Calculated properties

cubic Hf3TiNi4Sn4 (space group P-43m, cubic)
functional: DFT (PBEsol)
bulk modulus: 139 GPa

tetragonal Ca2PbN2 (space group I4/mmm, tetragonal)
functional: PET-OMat-S (machine-learned potential)
bulk modulus: 80 GPa

B2AsSb (space group R3m), -1.5% uniaxial strain along [0001]
functional: DFT (PBEsol)
bulk modulus: 125 GPa

hexagonal diamond Si (space group P63/mmc), +0.5% uniaxial strain along [11-20]
functional: DFT (PBEsol)
bulk modulus: 93 GPa
measured: unstrained Si (Fd-3m): bulk modulus = 99 GPa (experimental reference value)

antifluorite K2Se
functional: DFT (LDA)
bulk modulus: 21 GPa

NaCl-type ScS, at 2.5 GPa
functional: PET-OMAD-S (machine-learned potential)
bulk modulus: 114 GPa

rhombohedral KBrO3 (space group R3m, rhombohedral)
functional: DFT (PBEsol)
bulk modulus: 21 GPa
measured: bulk modulus = 18.8 GPa (powder, high-pressure X-ray diffraction)

AlSb, at 6 GPa
functional: DFT (LDA)
bulk modulus: 81 GPa
measured: AlSb (F-43m) at ambient pressure: bulk modulus = 58.17 GPa

tetragonal SnPbTe2 (space group P4/mmm, tetragonal)
functional: PET-OMAD-S (machine-learned potential)
bulk modulus: 43 GPa

tetragonal Cu3TaS4 (space group I-42m, tetragonal)
functional: DFT (PBEsol)
bulk modulus: 93 GPa

tetragonal TiMoC (space group I-4m2, tetragonal)
functional: PET-MAD-S 1.6 (machine-learned potential)
bulk modulus: 193 GPa

hexagonal ZrWC2 (space group P-6m2, hexagonal)
functional: PET-OMat-S (machine-learned potential)
bulk modulus: 267 GPa

cubic K4H3Br (space group Pm-3m, cubic)
functional: DFT (PBEsol)
bulk modulus: 15 GPa

rhombohedral Ba2SrAl3Ge3H3 (space group R3, rhombohedral)
functional: DFT (PBEsol)
bulk modulus: 51 GPa

rhombohedral YAg (space group R-3m, rhombohedral)
functional: DFT (PBEsol)
bulk modulus: 76 GPa
measured: YAg (Pm-3m): bulk modulus = 70.1 GPa (single crystal, from measured single-crystal elastic constants)

zinc-blende BeS
functional: DFT (PBEsol)
bulk modulus: 97 GPa
measured: bulk modulus = 105 GPa

tetragonal VGeSi (space group P4/nmm, tetragonal)
functional: DFT (PBEsol)
bulk modulus: 163 GPa

tetragonal GaAl2P2N (space group I-4m2, tetragonal)
functional: DFT (PBEsol)
bulk modulus: 108 GPa

beta-AlNi
functional: PET-OMAD-S (machine-learned potential)
bulk modulus: 156 GPa
measured: bulk modulus = 158 GPa

erlichmanite (OsS2)
functional: PET-OMAD-S (machine-learned potential)
bulk modulus: 197 GPa

HgTe (space group F-43m)
functional: DFT (PBEsol)
bulk modulus: 42 GPa
measured: bulk modulus = 42.3 GPa (zincblende)

wurtzite ZnTe, at 4.5 GPa
functional: PET-OMAD-S (machine-learned potential)
bulk modulus: 70 GPa
measured: ZnTe (cubic ZnS type, F-43m) at ambient pressure: bulk modulus = 51 GPa (mean cation polyhedral modulus, equals crystal's by symmetry)

chalcopyrite CdSnAs2 (space group I-42d, tetragonal)
functional: PET-OMAD-S (machine-learned potential)
bulk modulus: 54 GPa

cubic Ca3PbS4 (space group Pm-3m, cubic)
functional: DFT (PBEsol)
bulk modulus: 61 GPa

cubic Na5Li3Te4 (space group P-43m, cubic)
functional: PBEsol+D3(BJ)
bulk modulus: 25 GPa

tetragonal Li2InGaTe4 (space group I-4, tetragonal)
functional: DFT (PBEsol)
bulk modulus: 28 GPa

cubic FeAg3 (space group Pm-3m, cubic)
functional: DFT (PBEsol)
remark: not the ground state
bulk modulus: 123 GPa

cubic SrB6 (space group Pm-3m, cubic)
functional: DFT (PBEsol)
bulk modulus: 152 GPa

ThCr2Si2-type LaCo2Si2 (space group I4/mmm, tetragonal)
functional: DFT (PBEsol)
bulk modulus: 132 GPa

trigonal GaAlP2 (space group P3m1, trigonal), -2% biaxial strain in the (0001) plane
functional: DFT (PBEsol)
bulk modulus: 97 GPa

cubic BaSr3 (space group Fm-3m, cubic)
functional: DFT (PBEsol)
bulk modulus: 12 GPa

ZnO
functional: DFT (PBEsol)
bulk modulus: 147 GPa
measured: bulk modulus = 143 GPa (hexagonal, polycrystal, 293 K)